DFT results

crystal & symmetry & case & method & remark & result & expt. \\
\hline
Mg2Pd & P-3m1 & - & MS1 & - & energy of formation -0.5 eV per atom & - \\
TaNi2Ga & Fm-3m & - & DFT (PBEsol) & - & density of states within about 0.2 eV of the Fermi level 0.548 states/eV per atom; mean Fermi velocity 3.641 10⁵ m/s; Drude plasma energy (mean over directions) 4.064 eV; resistivity times mean free path, ρλ (mean over directions) 12.34 10⁻¹⁶ Ω m² & - \\
Lu5ScWO12 & P1 & - & PET-OMAD-S (machine-learned potential) & without LO-TO splitting & top optical phonon 775 cm⁻¹ & - \\
Ga3PAsSb & P3m1 & - & r2SCAN meta-GGA & - & lowest optical phonon at the zone centre (negative if imaginary) 37.04 cm⁻¹ & - \\
Tl2CdF4 & I4/mmm & - & HSEsol & without LO-TO splitting & top optical phonon 422 cm⁻¹ & - \\
Be3Mg5S6Se2 & P3m1 & - & MACE-MPA-0 (machine-learned potential) & - & energy of formation -1.1 eV per atom & - \\
Fe2CoPtNi2 & P4mm & - & PBEsol+DMFT & - & largest lasting moment of a d shell in the paramagnet 2.429 μB; largest instantaneous moment of a d shell 2.706 μB & - \\
Mg2Hg2STe3 & Pmm2 & - & PBEsol0+SOC & - & computed smallest direct gap 1.611 eV & - \\
Sc3GaAl2N6 & P3m1 & on the lattice of In3GaAl2N6 & MACE-MPA-0 (machine-learned potential) & without LO-TO splitting & top optical phonon 661 cm⁻¹ & - \\
Mo2NbSi2 & P4/mbm & - & r2SCAN meta-GGA & - & density of states within about 0.2 eV of the Fermi level 0.664 states/eV per atom & - \\
GeTe2 & P41212 & - & DFT (PBEsol) & - & volume 32 Å³ per atom & - \\
Be2SeTe & P-4m2 & - & r2SCAN meta-GGA & - & volume 20 Å³ per atom & - \\
NbMoVCrC2 & P4mm & - & HSEsol & - & computed band gap 0.0 eV & - \\
Hg3ZnSeTe3 & Pmm2 & - & r2SCAN meta-GGA & - & lattice constant a 4.492 Å; lattice constant b 8.986 Å; lattice constant c 6.374 Å; density 7.286 g/cm³; mean distance to the nearest neighbour 2.672 Å; shortest distance from Zn to its first shell of neighbours 2.637 Å & - \\
FeMn3B2 & Fmm2 & - & r2SCAN meta-GGA & without LO-TO splitting & top optical phonon 633 cm⁻¹ & - \\
Ni3Pb & Pm-3m & - & EAM (force field) & without LO-TO splitting & top optical phonon 182 cm⁻¹ & - \\
MoWO5 & I4mm & - & HSE06 hybrid DFT & - & density of states within about 0.2 eV of the Fermi level 0.321 states/eV per atom; shear modulus (Hill average) 55.16 GPa; Young's modulus (Hill average) 148.9 GPa; elastic constant C11 334.8 GPa; elastic constant C12 195.4 GPa; elastic constant C13 113.5 GPa & - \\
MnSi2 & P4/mmm & - & HSE06 hybrid DFT & without LO-TO splitting & top optical phonon 539 cm⁻¹ & - \\
Zr3S4Se2 & Cm & - & r²SCAN+rVV10 & - & lattice constant a 13.60 Å; lattice constant b 3.712 Å; lattice constant c 8.785 Å; density 4.337 g/cm³; mean distance to the nearest neighbour 2.586 Å; β of the conventional cell 104.8 ° & - \\
B1 zinc monoxide & - & uniaxial [001] strain of +0.5% & r²SCAN50 & - & computed smallest direct gap 7.822 eV; energy relative to the unstrained cell 0.135 meV/atom; uniaxial stress, positive in tension 0.919 GPa & unstrained ZnO (P63mc): band gap 3.37 eV (powder, 10 K, photoluminescence) \\
ZrGeO4 (zirconium orthogermanate) & Cmmm & (010) plane strained biaxially by +1.6% & DFT (PBEsol) & - & volume 11 Å³ per atom & unstrained ZrGeO4 (I41/a): volume 10.41 Å³/atom (diffraction) \\
LaScZn2 & Fm-3m & - & vdW-DF3-opt1 & - & volume 22 Å³ per atom & - \\
RhCu5 & R32 & - & r²SCAN+SOC & - & energy of formation 0.0 eV per atom & - \\
Ta2Nb2AsN3 & Pmm2 & (001) plane strained biaxially by -1.6% & BEEF-vdW & - & volume 12 Å³ per atom & - \\
Y4In3GaSe2 & Pm & +2.4% [010] uniaxial strain, lateral dimensions fixed & r2SCAN meta-GGA & - & lowest optical phonon at the zone centre (negative if imaginary) 58.40 cm⁻¹ & - \\
Ga2AlN3 & I-4m2 & - & LAK & - & volume 11 Å³ per atom & - \\
AlBN2 & R3m & +0.8% uniaxial strain along [0001] & DFT-LDA & - & computed smallest direct gap 3.941 eV & - \\
MgY2Ni & Cmmm & - & DFT (PBEsol) & - & volume 23 Å³ per atom & - \\
HfZrTiTe5S & P1 & - & r²SCAN+D3(BJ) & - & density 6.368 g/cm³; mean distance to the nearest neighbour 2.660 Å; lattice constant a 6.661 Å; lattice constant b 6.684 Å; lattice constant c 7.672 Å; mean distance from S to its 3 nearest neighbours 2.496 Å & - \\
MoIr & Cmmm & - & HSE06 hybrid DFT & - & volume 15 Å³ per atom & MoIr (Pmma): volume 14.64 Å³/atom (diffraction) \\
Pb3CdS2Se2 & R3m & -4.5% uniaxial strain along [11-20] & r2SCAN meta-GGA & - & volume 26 Å³ per atom & - \\
cubic diamond (carbon) & - & uniaxial [111] strain of -2.4% & r²SCAN+D4 & - & volume 5 Å³ per atom & unstrained C (Fd-3m): volume 5.67 Å³/atom (diffraction) \\